Comparing methods with experiment: lattice thermal conductivity at 300 K

rhombohedral BiFeO3 (R3c)
- expt.: 2.17 W/(m K) (thermal conductivity, 295 K, optothermal Raman thermometry)
- calculated, r²SCAN+U: 3.8 W/(m K)

tetragonal WSi2 (I4/mmm)
- expt.: 45 W/(m K) (thermal conductivity, tetragonal)
- expt.: 46 W/(m K) (thermal conductivity, 298 K)
- calculated, r²SCAN: 30 W/(m K)

delafossite CuCrO2
- expt.: 5.5 W/(m K) (thermal conductivity, polycrystal, 300 K)
- calculated, r²SCAN+U: 66 W/(m K)

enargite Cu3AsS4
- expt.: 3.02 W/(m K) (thermal conductivity, enargite)
- calculated, Boltzmann equation in the hybrid HSE06: 3.78 W/(m K)
- calculated, r²SCAN: 4.7 W/(m K)